We ran r2SCAN meta-GGA on Sr5SnNb36O96 (Pm) and found that its magnetic moment per atom is 0.00 μB/atom. When Ta3Rh (Pm-3n) is calculated with r2SCAN meta-GGA, the heat of formation is -0.36 eV per atom. When BaMgP2O7 (P21/c) is calculated with r2SCAN meta-GGA, the heat of formation is -2.91 eV per atom. When the CsCu3S2 (0001) surface (P-3m1, trigonal) is calculated with r2SCAN meta-GGA (remark: may be polar), the surface energy is 0.62 J m-2. We ran r2SCAN+U on the trirutile Ta2VO6 (110) surface and found that its surface energy is 1.16 J m-2. We ran r2SCAN meta-GGA on Zn4O(AsO4)2 (P2_1/c, monoclinic) and found that its volume per atom is 11.9 Å³ per atom. In the lab, it shows a volume of 11.88 Å³/atom (diffraction). We ran derived from HSE06, and from the study of self-trapping (r2SCAN, with the carrier's self-interaction removed), with any spin-orbit correction on SrCa3Ti4O12 (Pm, monoclinic) and found that its calculated band gap (including any spin-orbit correction) minus the self-trapped hole level depth is 2.45 eV. When the AgBiCl4 (11-1) surface (C2/c, monoclinic) is calculated with r2SCAN meta-GGA, the surface energy is 0.13 J m-2.